First-principles data

r2SCAN predicts that CaMgZnN2 [P3m1] has a density-of-states mass of the electrons of 0.19 mₑ, an electron mass in the lightest direction of 0.20 mₑ, an electron mass in the heaviest direction of 0.20 mₑ, an electrons' distance to the next band at their edge of 2.94 eV, a density-of-states mass of the holes of 1.65 mₑ and a hole mass in the lightest direction of 0.69 mₑ.
r2SCAN gives Cs2Nb3TcO12 [P21] a volume of 15.9 Å³/atom.
r2SCAN gives Zr3GeO8 [I-42m] an electronic permittivity of 4.79, a lowest optical vibration at Γ of 134 cm⁻¹, a highest vibration at Γ, with the longitudinal shift of 798 cm⁻¹ and a mean frequency of the polar vibrations of 195 cm⁻¹.
r2SCAN+rVV10 predicts that Hf2TiSb3 [R-3m] has an energy of formation of -0.56 eV/atom.
PBEsol predicts that LiAlSiS4 [I-4] has a density of 2.22 g/cm³.
r2SCAN predicts that TaIrAl2 [Fm-3m] has an energy of formation of -0.36 eV/atom.
r2SCAN gives BaNdO(BO3) [Pmc21] (remark: 4f levels left out) a theoretical band gap of 3.74 eV.
r2SCAN predicts that LaTaON2 [C2] (remark: without LO-TO splitting) has a top optical phonon of 959 cm-1.
r2SCAN+rVV10 predicts that RbSbSe2 [P-1] has a density of 4.31 g/cm³ and a cohesive energy of 3.06 eV/atom.
DD-r2SCANH with spin-orbit coupling gives BiTeI [F-43m] an excess of the least direct gap over the band gap by DD-r2SCANH of 0.29 eV.
an independent-particle absorption spectrum (r2SCAN+rVV10, shifted to HSE06's gap) gives NaCaNbS4 [Pnma] a birefringence at 589 nm of 0.131, a refractive index at 589 nm of 2.40 and a theoretical height of the onset of absorption above the band gap of 0.10 eV.
r2SCAN gives SrRh2Ga2 [Fddd] a net moment of 0.00 μB/atom.
r2SCAN+U gives perovskite TlCrO3 an energy of formation of -1.61 eV/atom.
LDA gives HfTc4Ga [Cmmm] a depth of absorption at 30.4 nm by TDDFT of 9.4 nm, a depth of absorption at 58.4 nm by TDDFT of 7.0 nm, a reflectance at 30.4 nm by TDDFT of 1.62 % and a reflectance at 58.4 nm by TDDFT of 24.8 %.
HSE06 gives Na3(SeO4)F [P-43m] a theoretical band gap of 6.21 eV.
r2SCAN+rVV10 predicts that Ni2TaTe2 [C2/m] has a volume of 19.5 Å³/atom. Measurements on Ni2TaTe2 (Pnma) find a volume of 19.68 Å³/atom (diffraction).
an optimally tuned hybrid (PBE-based, with a spin-orbit correction) gives Cd3Se2Br2 [P-4m2] a theoretical excess of the least direct gap over the band gap, by the optimally tuned hybrid of 0.00 eV.
r2SCAN+D4 gives TiOCl2 [Immm] an energy of formation of -2.34 eV/atom.
PBEsol gives MgZnGa [P63mc] a density of 5.10 g/cm³ and a states at Fermi level of 0.34 per eV per atom.
r2SCAN gives SrRh6As4 [P-6m2] a net moment of 0.00 μB/atom.
LDA predicts that NaPd3H [Pm-3m] (compare: mixture) has a volume in LDA of 12.36 Å³ per atom and a formation energy in LDA of -0.155 eV per atom.
r2SCAN, from the optical spectrum predicts that BaNiSn2 [Cmcm] has a plasma energy of the free electrons of 3.92 eV.
r2SCAN+rVV10 gives ordered Cs0.5Li0.5N3 [I-42d] a net moment of 0.00 μB/atom.
r2SCAN predicts that CuBe3 [P63/mmc] has a density of 4.27 g/cm³, an energy above competing phases of 53 meV/atom, a cohesive energy of 3.89 eV/atom and a states at Fermi level of 0.20 per eV per atom.
PBEsol predicts that hexagonal Fe3Ge has a mean spin polarisation of a current that phonons alone scatter of 55 %, a largest spin polarisation along any direction of a current that phonons alone scatter of 65 %, a size of the mean spin polarisation of a current that phonons alone scatter of 55 % and a phonon-limited resistivity at 300 K along the best direction of 10.98 μΩ cm.
Boltzmann equation in r2SCAN gives NaZnAs [P4/nmm] (temperature: 300) a mean lattice thermal conductivity at 300 K by the Boltzmann equation in r2SCAN of 2.63 W/(m K), a lattice thermal conductivity in its worst direction at 300 K by the Boltzmann equation in r2SCAN of 1.66 W/(m K) and a ratio of the best direction's lattice thermal conductivity to the worst's at 300 K by the Boltzmann equation in r2SCAN of 1.88.
r2SCAN+rVV10 predicts that Ag2HgI4 [I-42m] has a theoretical band gap of 1.41 eV. When Ag2HgI4 (I-4) is measured, the band gap is 2.45 eV (nanostructure, diffuse reflectance).
r2SCAN+rVV10 predicts that NaSn2F5 [Ccce] has a theoretical band gap of 3.90 eV.
anisotropic Eliashberg theory in PBEsol predicts that Y4GaGe3 [Pmm2] has a superconducting temperature by anisotropic Eliashberg theory of 0.0 K.
r2SCAN predicts that AuCu3-type YSn3 [Pm-3m] has a volume of 25.9 Å³/atom.
r2SCAN predicts that NaBiTi2O6 [Pc] has a volume of 11.7 Å³/atom.
r2SCAN+rVV10 predicts that Cs2CaSiTe4 [I-42m] has an energy above competing phases of 56 meV/atom.